{"formula": "4H-tin disulfide", "xc": "r2SCAN+rVV10", "net moment [μB/atom]": 0.0}
{"formula": "La4O5Te", "sg": "P-3m1", "xc": "HSE06 hybrid DFT", "calculated least direct gap [eV]": 1.99, "calculated band gap with spin-orbit coupling [eV]": 1.70, "density [g/cm³]": 6.61, "energy above competing phases [meV/atom]": 80}
{"formula": "CsPO2Se", "sg": "P-1", "xc": "r2SCAN+rVV10", "highest vibration at Γ, without the longitudinal shift [cm⁻¹]": 1217, "scattering efficiency of the strongest Raman line between 120 and 400 cm⁻¹ [10⁻⁹ per cm and steradian]": 60.8, "scattering efficiency of all the Raman lines between 120 and 400 cm⁻¹, longitudinal ones aside [10⁻⁹ per cm and steradian]": 314.8, "share of the strongest Raman line between 120 and 400 cm⁻¹ in the spectrum's area [%]": 10}
{"formula": "RbGaSbH", "sg": "P3m1", "xc": "DD-RSH-CAM with spin-orbit coupling", "calculated excess of the least direct gap over the band gap by DD-RSH-CAM [eV]": 0.00}
{"formula": "LiBaCoH6", "sg": "Cm", "xc": "r2SCAN meta-GGA", "largest coupling of a longitudinal thickness vibration [%]": 36.6, "largest longitudinal piezoelectric stress coefficient [C/m²]": 1.18}
{"formula": "CdSb7As", "sg": "Cm", "case": "no spin", "xc": "r2SCAN+rVV10", "volume [Å³/atom]": 28}
{"formula": "β-gold monoselenide", "sg": "C2/m", "xc": "HSE06 hybrid DFT", "calculated least direct gap [eV]": 1.33}
{"formula": "ZrBeZn", "sg": "P63mc", "xc": "r2SCAN meta-GGA", "volume [Å³/atom]": 15}
{"formula": "NaCaIBr2", "sg": "P-1", "xc": "DD-RSH-CAM with spin-orbit coupling", "calculated band gap [eV]": 6.6}
{"formula": "HfW3N", "sg": "P4/nmm", "xc": "GGA-PBEsol", "mean linear thermal expansion at 300 K in the full quasi-harmonic approximation by PBEsol [10⁻⁶/K]": 5.2, "share of the other modes' expansion at 300 K that stiffening modes cancel, by PBEsol [%]": 0.0, "absolute value of the mean linear thermal expansion at 300 K by PBEsol [10⁻⁶/K]": 5.1}
{"formula": "Li3Pt2Bi2", "sg": "R3m", "xc": "r2SCAN+rVV10", "energy of formation [eV/atom]": -0.5}
{"formula": "zinc orthoborate", "sg": "Pnnm", "xc": "r2SCAN meta-GGA", "volume [Å³/atom]": 9, "experimental value": "Zn3(BO3)2 (Cc): volume 11.16 Å³/atom (diffraction)"}
{"formula": "ZrHS", "sg": "P-6m2", "xc": "linear response in PBEsol", "electron-phonon coupling λ": 2.15}
{"formula": "Be2SiO4", "sg": "R-3", "xc": "r2SCAN+rVV10", "net moment [μB/atom]": 0.0}
{"formula": "CaCdPCl", "sg": "P-3m1", "xc": "r2SCAN+rVV10", "net moment [μB/atom]": 0.0}
{"formula": "Ba2Sn2Se3S", "sg": "Pm", "xc": "r2SCAN+rVV10", "volume [Å³/atom]": 30}